DFT results

[MACE-MPA-0 (machine-learned potential)] Ti5C2N3 in R-3m, -1% biaxial strain in the (0001) plane: volume = 9.7 Å³/atom
[PBE+D3] InGa5As3Sb3 in Cm, #8, [100], [010] shear strain component = +6.75%: energy relative to the unstrained cell = 10.28 meV/atom, shear stress = 1.759 GPa
[PBEsol] cubic perovskite BaRuO3 in Pm-3m, at 8 GPa: density of states within about 0.2 eV of the Fermi level = 0.706 states/eV per atom, spin polarisation near the Fermi level = 2.17 %, largest spin moment on one atom = 0.521 μB
[HSE06@PBE] HfSiO4 in Cmmm, #65: computed band gap = 3.78 eV; vs measured: HfSiO4 (amorphous): band gap = 6.0 eV
[PBE] WMo2CrN4 in P3m1, #156, (0001)-plane biaxial strain: -1.5% (remark: doubtful): lattice constant a = 2.798 Å, lattice constant c = 11.19 Å, density = 10.59 g/cm³, mean distance to the nearest neighbour = 2.112 Å, shortest distance from Mo to its first shell of neighbours = 2.138 Å, longest distance from Mo to its first shell of neighbours = 2.232 Å
[PET-OMat-S (machine-learned potential)] Rb2SrPbBr6 in P21/c, -3.6% uniaxial strain along [100]: volume = 39.3 Å³/atom
[PBE] Co2NiSi6 in P-3m1, #164, [1-100], [11-20] shear strain component = +5.4%: density of states within about 0.2 eV of the Fermi level = 0.241 states/eV per atom, energy relative to the unstrained cell = 9.034 meV/atom, shear stress = 4.187 GPa
[MACE-MPA-0 (machine-learned potential)] Ti3PtPd2Ge3 in Amm2, #38: formation energy = -0.71 eV/atom
[PBE] YAl2BN4 in Pm, #6 (remark: doubtful): hole mass (harmonic mean over directions) = 1.115 m_e
[r2SCAN] Hf2Ti3MoN6 in Cm, #8: density of states within about 0.4 eV of the Fermi level = 0.394 states/eV per atom
[PBEsol] cubic CsPbBr3 in Pm-3m: density = 4.731 g/cm³, mean distance to the nearest neighbour = 3.185 Å, lattice constant a = 5.882 Å, mean distance from the Br site to its 2 nearest neighbours = 2.941 Å; vs measured: a = 5.874 Å (cubic perovskite); CsPbBr3 (orthorhombic, Pnma): density = 4.87 g/cm³ (300 K)
[EAM (force field)] AgCuAl2 in R3m (remark: doubtful: it relaxed to a cell whose proportions differ from the given one's by over 8%): elastic constant C44 = 32.44 GPa, Poisson's ratio (Hill average) = 0.355, longitudinal speed of sound in a polycrystal = 5.130 km/s, transverse speed of sound in a polycrystal = 2.433 km/s, elastic Debye temperature = 325.8 K
[PBE] Cu2CoSe3 in P-6m2: net magnetic moment = 0.32 μB/atom
[rev-vdW-DF2] AuTeI in P21/c: volume = 34.0 Å³/atom; vs measured: volume = 32.36 Å³/atom (diffraction)
[PBE] FeB-type TiSi: lattice constant a = 6.534 Å, lattice constant b = 3.648 Å, lattice constant c = 5.008 Å, density = 4.226 g/cm³, mean distance to the nearest neighbour = 2.488 Å, shortest distance from Ti to its first shell of neighbours = 2.568 Å; vs measured: a = 6.55, b = 3.64, c = 4.99 Å (published cell of synthetic TiSi, on the paper's own axes), density = 4.21 g/cm³ (X-ray)
[PBE] Cu2Cd5 in P6_3/mmc, #194, uniaxially strained by +0.75% along [0001]: volume = 19.2 Å³/atom
[Tersoff (force field)] SiO2 in P6_222, #180, uniaxially strained by -3% along [1-100]: energy relative to the unstrained cell = 3.336 meV/atom, uniaxial stress, positive in tension = -2.403 GPa
[SevenNet-0 (machine-learned potential)] GeHfO2S in P4/mmm, #123: volume = 16.7 Å³/atom
[PBE] ZrTi3O8 in P2/m: lattice constant a = 4.699 Å, lattice constant b = 3.056 Å, lattice constant c = 9.416 Å, density = 4.456 g/cm³, mean distance to the nearest neighbour = 1.991 Å, β of the conventional cell = 90.19 °
[PET-OMat-S+D3(BJ) (machine-learned potential)] La2SSe2 in P-6m2, -1.5% biaxial strain in the (10-10) plane: volume = 33.4 Å³/atom
[PBE] Ti4NiCu3Al4 in Pm, #6, (001)-plane biaxial strain: +0.75%: lattice constant a = 5.012 Å, lattice constant b = 8.127 Å, lattice constant c = 4.971 Å, density = 5.139 g/cm³, mean distance to the nearest neighbour = 2.559 Å, shortest distance from Cu to its first shell of neighbours = 2.413 Å
[CHGNet 0.3.0 (machine-learned potential)] AlZr2NbO8 in I-4, -3% uniaxial strain along [001]: volume = 10.9 Å³/atom
[PBEsol] Ag2Cu2Al in R3m, #160, uniaxially strained by +3.6% along [0001]: lattice constant a = 2.757 Å, lattice constant c = 33.21 Å, density = 8.430 g/cm³, mean distance to the nearest neighbour = 2.626 Å, shortest distance from Al to its first shell of neighbours = 2.579 Å, longest distance from Al to its first shell of neighbours = 2.832 Å
[PBEsol] Cu2In2SnSb in P-4m2, #115, (001)-plane biaxial strain: +3%: computed band gap = 0.00 eV
[PBEsol+D3] MgZnSe2 in P3m1: volume = 24.2 Å³/atom
[PBEsol] Si2As3PO14 in P1, #1, (001)-plane biaxial strain: -2%: hole mass (harmonic mean over directions) = 2.472 m_e, energy relative to the unstrained cell = 8.576 meV/atom, mean in-plane stress, positive in tension = -6.324 GPa
[MACE-MPA-0 (machine-learned potential)] ordered Ge0.5Si0.5C in P3m1, #156 (remark: doubtful: it relaxed to a cell whose proportions differ from the given one's by over 8%): volume = 11.7 Å³/atom
[HSE06@PBE] rock-salt NaI: computed smallest direct gap = 4.571 eV; vs measured: band gap = 5.9 eV
[PBEsol] ordered Sc0.5In0.5N in Pm, #6: hole mass (harmonic mean over directions) = 0.576 m_e, energy relative to the P2/m order = -11.83 meV/atom
[WC] GaAl2As3 in P3m1, #156: volume = 23.0 Å³/atom
[PBE] BiSbSe3, sheet: electron affinity = 5.08 eV
[PBEsol] NbV2MoS6 in R3, #146: net magnetic moment = 0.06 μB/atom